Simulation summary

compound	symmetry	system	theory	remark	result	experimental value
rhombohedral ordered K0.5Li0.5Ta0.5Nb0.5O3	R3	-	PBEsol	-	mean atomic volume 12.4 Å³ per atom	-
orthorhombic AlB5N6	Amm2	-	HSE06@PBE	-	calculated minimum vertical band gap 4.688 eV	-
ilmenite-type magnesium titanate	-	-1% biaxial strain parallel to (0001)	PBE	-	mean atomic volume 10.4 Å³ per atom	unstrained MgTiO3 (R-3): volume = 10.26 Å³/atom (diffraction)
trigonal scandium bismuth indium oxide (ScBiIn2O6)	P-3m1	in the YBiIn2O6 lattice	HSEsol	-	calculated energy band gap 2.16 eV	-
rock-salt chromium nitride	-	-	PBE	not the ground state	ρ_calc 6.148 g/cm^3; mean nearest-neighbour distance 2.073 Å; a 4.147 Å; average Cr-site bond length (6 nearest neighbors) 2.073 Å	density = 6.12 g/cm³ (fcc), a = 4.14 Å (cubic B1 rocksalt, paramagnetic, 300 K)
orthorhombic scandium lead niobium oxide (ScPb2NbO6)	Pmm2	-	PBE	doubtful	hole conductivity effective mass (directional harmonic mean) 0.574 m0	-
orthorhombic calcium tantalum niobium oxide (CaTaNb2O6)	Amm2	-	LDA	doubtful	average DOS within approximately ±0.2 eV of the Fermi level 0.307 states/eV per atom	-
tetragonal ordered Hf0.5Zr0.5O2	I41/a	-	MACE-MPA-0 (machine-learned potential)	-	energy difference ΔE with respect to the R-3m phase -31.17 meV/atom	-
La2NiGeO6	R-3	-	PBE+U	-	a 5.591 Å; c-axis lattice parameter 13.36 Å	-
NaLiB2O4	I-4	-2.4% uniaxial strain along [110]	PET-OMat-S (machine-learned potential)	-	mean atomic volume 8.1 Å³ per atom	-
trigonal ordered In0.5Al0.5Sb	P3m1	-	PET-OMAD-S (machine-learned potential)	without LO-TO splitting	highest phonon wavenumber at q = 0 (without LO–TO splitting) 297 cm⁻¹	-
monoclinic yttrium scandium nitride (Y2Sc3N5)	C2/m	-	PET-OMAD-S (machine-learned potential)	-	mean atomic volume 12.4 Å³ per atom	-
orthorhombic ordered Sn0.5Ge0.5	Pmma	uniaxial strain ∥ [100]: +1.6%	LAK	-	mean atomic volume 31.1 Å³ per atom	-
galena (PbS)	Fm-3m	-	rev-vdW-DF2	-	energy difference ΔE with respect to the Cmcm phase -36.32 meV/atom	-
tetragonal lanthanum oxyiodide (LaOI)	P4/nmm	-	PBE+D3(BJ)	-	ρ_calc 6.080 g/cm^3; mean nearest-neighbour distance 2.747 Å; a 4.139 Å; c-axis lattice parameter 8.985 Å; average La-site bond length (4 nearest neighbors) 2.388 Å	a = 4.144, c = 9.126 Å (PbFCl type)
rhombohedral ordered Hf0.5Zr0.5	R-3m	-	PBE	-	average DOS within approximately ±0.2 eV of the Fermi level 1.528 states/eV per atom; mean Fermi speed 4.407 10⁵ m/s; isotropic shear modulus μ (Hill approximation) 38.71 GPa; Hill-averaged Young's modulus 102.4 GPa; elastic tensor component C11 160.5 GPa; elastic tensor component C12 71.65 GPa	-